At the PBEsol level, Sc2N (P63mc) shows a K0 of 105 GPa.
According to PBEsol, rhombohedral SrBaSeTe (R3m, no. 160) has a K0 of 38 GPa.
According to HSE06, Ta2CoNi3 (R-3m) has a K0 of 250 GPa.
At the PBEsol level, tetragonal Cs2AlH5 (P4/mmm, no. 123) shows a K0 of 20 GPa.
At the SevenNet-0+D3(BJ) (machine-learned potential) level, tetragonal CaWS4 (I41/a, no. 88) shows a K0 of 39 GPa.
According to r2SCAN, CaRuO3 (Cmcm) has a K0 of 182 GPa.
According to r2SCAN, cubic Y2PdAg (Fm-3m, no. 225) has a K0 of 84 GPa.
At the N12 level, Mg2HgZnTe4 (Pmm2) shows a K0 of 38 GPa.
At the PBEsol level, SrAl (Cmcm) shows a K0 of 30 GPa.
At the PET-MAD-S 1.6 (machine-learned potential) level, tetragonal Ca3ZnAg2 (P4/mmm, no. 123) shows a K0 of 41 GPa.
According to LDA, rhombohedral BaIrBr6 (R-3m, no. 166) has a K0 of 48 GPa.
At the PBEsol level, trigonal SrTlO6I (P312, no. 149) shows a K0 of 81 GPa.
At the PET-MAD-S 1.6 (machine-learned potential) level, trigonal SrLaAg2P2 (P-3m1, no. 164) shows a K0 of 64 GPa.
According to PET-MAD-S 1.6 (machine-learned potential), monoclinic Ba2SrPbTe2S2 (P2/m, no. 10) has a K0 of 39 GPa.
When Zr2Co (tetragonal CuAl2-type, I4/mcm) is measured, the bulk modulus is 100 GPa (303 K, high-pressure synchrotron XRD). At the EAM (force field) level, tetragonal Zr2Co (I4/mmm, no. 139) shows a K0 of 121 GPa.
According to HSE12s, cubic NbMn4Pb (F-43m, no. 216) has a K0 of 60 GPa.